[PET-MAD, harmonic, on a structure that the potential relaxed and DFT didn't] rock-salt SrSe (Fm-3m) (remark: without LO-TO splitting): highest zone-center phonon = 137 cm⁻¹; vs experiment: zone-centre TO phonon = 141 cm⁻¹
[OFR2] Ti2GeC MAX phase: isotropic shear modulus = 113 GPa, isotropic Young's modulus = 277 GPa, isotropic Poisson's ratio = 0.225, elastic constant C11 = 303 GPa, elastic constant C12 = 84.7 GPa, elastic constant C13 = 106 GPa
[r2SCAN+D3] α-BeCl2 (Ibam): formation energy = -1.66 eV per atom; vs experiment: formation enthalpy = -1.71 eV/atom (SiS2 type)
[revTPSS] D03 Fe3Ga: magnetic moment = 1.54 μB per atom
[r2SCAN] euclase (BeAlSiO4(OH)): volume = 8.7 Å³ per atom; vs experiment: volume = 8.67 Å³/atom (diffraction)
[HSE06] CsErZnSe3 (Cmcm): lattice constant a = 4.142 Å, lattice constant b = 16.157 Å, lattice constant c = 10.905 Å; vs experiment: a = 4.117, b = 15.816, c = 10.857 Å (153 K, diffraction, on the paper's own axes)
[rVV10] K4Nb6O17 (Pna2_1, no. 33): theoretical least direct gap = 2.78 eV; vs experiment: band gap = 3.3 eV (layered photocatalyst)
[HSE06] K3B6O10Br (R3m, no. 160), geometry optimized with r2SCAN: theoretical band gap = 6.65 eV
[MS2] 3C-SiC: formation energy = -0.25 eV per atom; vs experiment: formation enthalpy = -62.7 kJ/mol (3C, 298 K)
[PBEsol, at 300 K with vibrations, on the crystal relaxed again in that] spinel Ge3N4: volume = 10.1 Å³ per atom
[r2SCAN] LaCu2 (P6/mmm, no. 191): volume = 20.6 Å³ per atom; vs experiment: volume = 20.76 Å³/atom (diffraction)
[r2SCAN+D3] beryllonite (NaBePO4) (P21/c) (remark: of the electrons alone, at long wavelengths): refractive index = 1.56, birefringence = 0.0104; vs experiment: refractive index = 1.558 (beryllonite, at 589 nm, single listed index), size of the birefringence = 0.009 (beryllonite, single crystal, at 589 nm)
[vdW-DF-cx] GaCl3 (C2/m): theoretical least direct gap = 4.13 eV
[AM05] BeTe (F-43m, no. 216): elastic constant C33 = 98.4 GPa, elastic constant C44 = 50.1 GPa, elastic constant C66 = 50.1 GPa
[r2SCAN+D3] cubic BaSnO3: formation energy = -2.53 eV per atom
[r2SCANh] PbFeO(BO3) (Pnma): volume = 12.6 Å³ per atom; vs experiment: volume = 12.39 Å³/atom (293 K, diffraction)
[vdW-DF-cx] rock salt SrO: lattice constant a = 5.136 Å; vs experiment: a = 5.16 Å (cubic)
[r2SCAN] wurtzite MgTe: volume = 33.8 Å³ per atom; vs experiment: volume = 32.42 Å³/atom (diffraction)
[r2SCAN+D3] tetragonal Na3SbS4: volume = 22.4 Å³ per atom; vs experiment: volume = 23.39 Å³/atom (diffraction)
[r2SCAN+rVV10] C15 ZrCr2 (Fd-3m): bulk modulus = 73 GPa; vs experiment: bulk modulus = 162 GPa (C15)
[B3LYP] Ag2MoI4O14 (C2/c, no. 15): formation energy = -0.52 eV per atom
[LDA] YTe3 (Cmcm): lattice constant a = 4.194 Å, lattice constant b = 25.064 Å, lattice constant c = 4.311 Å
[revPBE+D3] full-Heusler Mn2VGa: magnetic moment = 0.49 μB per atom; vs experiment: saturation moment per atom = 0.47 μB (polycrystal, 5 K, magnetometry)
[LAK] δ-Y2S3 (P21/m): volume = 24.6 Å³ per atom; vs experiment: volume = 23.57 Å³/atom (293 K, diffraction)